pyrite-type GeO2 | LAK | volume per atom 8.8 Å^3/atom [lab value: GeO2 (P42/mnm): volume 9.22 Å³/atom (diffraction)]
TiTa2W3 (P4/mmm) | GGA-PBEsol | electronic DOS in a window of about ±0.2 eV centered on the Fermi energy 1.027 states/eV per atom | Voigt–Reuss–Hill shear modulus 68.33 GPa | Young's modulus E in the Hill approximation 187.2 GPa | elastic modulus C11 348.0 GPa | elastic modulus C12 185.9 GPa | elastic modulus C13 187.3 GPa
Hf2ZrN (Cmmm) | HSE | B_0 146 GPa
IrPd3Zn4 (P4/mmm) | r²SCAN | volume per atom 13.8 Å^3/atom
Cs2PtF4Cl2 (I4/mmm) | HSE | calculated band gap 3.58 eV
Hf2NS (P63/mmc) | SOGGA | electronic DOS in a window of about ±0.2 eV centered on the Fermi energy 0.397 states/eV per atom
B7P2Bi3Sb2 (R3m), at 7.5 GPa | SevenNet-l3i5 (machine-learned potential) | volume per atom 16.2 Å^3/atom
Cd3ZnS3Se (P3m1) | Stillinger-Weber (force field) (remark: without LO-TO splitting) | maximum zone-center phonon frequency (no LO-TO splitting) 440 1/cm
Ag (Fm-3m), (110)-plane biaxial strain: +1.5% | PET-OMAD-S (machine-learned potential) | strain energy 4.021 meV/atom | average of the two in-plane principal stresses (tension taken as positive) 2.559 GPa
Nb2PdSi2 (Immm), uniaxial strain ∥ [100]: +1.5% | HSE12s | electronic DOS in a window of about ±0.2 eV centered on the Fermi energy 0.217 states/eV per atom | strain energy 2.591 meV/atom | applied uniaxial stress (σ > 0 for tension) 3.672 GPa
PdSbSe (Pmn21) | PET-MAD-S 1.6 (machine-learned potential) (remark: without LO-TO splitting) | maximum zone-center phonon frequency (no LO-TO splitting) 195 1/cm
Rb3KI4 (Cmmm) | PET-MAD-S 1.6 (machine-learned potential) | ΔH_f -1.85 eV/atom
BeCd6SeTe6 (R3m) | PET-OMat-S+D3(BJ) (machine-learned potential) | volume per atom 32.1 Å^3/atom
BeS (P42/mnm), uniaxial strain ∥ [001]: -0.5% | GGA-PBEsol | volume per atom 14.8 Å^3/atom
Bi4Sb2Se3 (P-3m1) | TASK | electron band mass 0.12 m₀
SrCaAg2Au2Si4 (C222) | HSE | calculated band gap 0.00 eV